DFT results

NiFeMn (Imm2, No. 44) | vdW-DF-cx (remark: doubtful: the average over energy may be far from the value at the Fermi level itself, and can even change the other way) | density of states within about 0.2 eV of the Fermi level: 1.452 states/eV per atom
SnPbS2 (P3m1, No. 156), same cell size and shape as PbZnS2 | DFT-PBE | density of states within about 0.2 eV of the Fermi level: 0.374 states/eV per atom | mean Fermi velocity: 3.828 10⁵ m/s
PtRu9 (P-6m2, No. 187), 3 GPa | SCAN | density of states within about 0.2 eV of the Fermi level: 0.805 states/eV per atom
beta-tin Si (I41/amd) | DFT-PBE | density of states within about 0.2 eV of the Fermi level: 0.356 states/eV per atom | mean Fermi velocity: 12.57 10⁵ m/s
HAsSe3 (R-3, No. 148), same cell size and shape as HAsS3 | PBE+D3(BJ) | density of states within about 0.2 eV of the Fermi level: 0.416 states/eV per atom
WNbS3Se (P3m1, No. 156), uniaxially strained by -2% along [11-20] | optB86b-vdW | density of states within about 0.2 eV of the Fermi level: 0.445 states/eV per atom
Ti4AlN5 (R-3m) | DFT-PBEsol | density of states within about 0.2 eV of the Fermi level: 0.299 states/eV per atom
AlIn3N3As (P3m1, No. 156) | DFT (r2SCAN) | density of states within about 0.2 eV of the Fermi level: 0.128 states/eV per atom
CoP (cobalt monophosphide) (P-6m2, No. 187) | DFT-PBEsol | density of states within about 0.2 eV of the Fermi level: 0.743 states/eV per atom | mean Fermi velocity: 3.861 10⁵ m/s | energy relative to the Pnma structure: 268.9 meV/atom
Co3NiSi4 (R3), -3% biaxial strain in the (0001) plane | revPBE | density of states within about 0.2 eV of the Fermi level: 0.404 states/eV per atom
YGa3 (Pm-3m), on the lattice of YAl3 | DFT (r2SCAN) | density of states within about 0.2 eV of the Fermi level: 0.414 states/eV per atom | shear modulus (Hill average): 42.56 GPa | Young's modulus (Hill average): 107.1 GPa | elastic constant C11: 133.7 GPa | elastic constant C12: 44.11 GPa | elastic constant C44: 41.13 GPa
CuPtIr (P3m1, No. 156), same cell size and shape as CoPtCu | DFT-PBE | density of states within about 0.2 eV of the Fermi level: 1.235 states/eV per atom | mean Fermi velocity: 3.544 10⁵ m/s
Ti2TaNbN4 (P2/m), +3.6% shear strain between [001] and [010] | DFT (LDA) | density of states within about 0.2 eV of the Fermi level: 0.439 states/eV per atom
NbHfPb2O6 (P4/mmm, No. 123) | LAK | density of states within about 0.2 eV of the Fermi level: 0.349 states/eV per atom
ReMoP2Cl2 (P-6m2, No. 187) | LAK | density of states within about 0.2 eV of the Fermi level: 0.676 states/eV per atom
Co2Ti (Fd-3m, No. 227), same cell size and shape as ZrCo2 | DFT (r2SCAN) (remark: doubtful) | density of states within about 0.2 eV of the Fermi level: 0.890 states/eV per atom | spin polarisation near the Fermi level: -34.18 % | largest spin moment on one atom: 1.661 μB
NbReS3Se (P3m1) | DFT (LDA) | density of states within about 0.2 eV of the Fermi level: 0.758 states/eV per atom
Ru2GeSi (Fm-3m, No. 225) | DFT (r2SCAN) | density of states within about 0.2 eV of the Fermi level: 0.173 states/eV per atom | mean Fermi velocity: 9.131 10⁵ m/s
NiAl (Cmcm) | DFT-PBEsol | density of states within about 0.2 eV of the Fermi level: 0.418 states/eV per atom | mean Fermi velocity: 6.167 10⁵ m/s | Drude plasma energy (mean over directions): 6.272 eV | resistivity times mean free path, ρλ (mean over directions): 8.714 10⁻¹⁶ Ω m²
Se (selenium) (Pm-3m, No. 221) | DFT-PBEsol | density of states within about 0.2 eV of the Fermi level: 0.478 states/eV per atom | mean Fermi velocity: 16.46 10⁵ m/s
Pb3C2Ge (P3m1), +3% uniaxial strain along [0001] | DFT-PBEsol | density of states within about 0.2 eV of the Fermi level: 0.282 states/eV per atom | energy relative to the unstrained cell: 3.885 meV/atom | uniaxial stress, positive in tension: 1.744 GPa
Pb2FeTaO6 (P4/mmm) | RPBE | density of states within about 0.2 eV of the Fermi level: 0.244 states/eV per atom | spin polarisation near the Fermi level: -54.25 % | largest spin moment on one atom: 3.663 μB [expt.: Pb2FeTaO6 (alloy, R3m): ordered moment 3.08 μB (for Fe, 10 K, neutron powder diffraction)]
β-cobalt aluminide | DFT (LDA) | density of states within about 0.2 eV of the Fermi level: 0.395 states/eV per atom | mean Fermi velocity: 3.386 10⁵ m/s
Nb4TaC5 (P-6m2, No. 187), same cell size and shape as TaNb4N5 | DFT-PBE | density of states within about 0.2 eV of the Fermi level: 0.738 states/eV per atom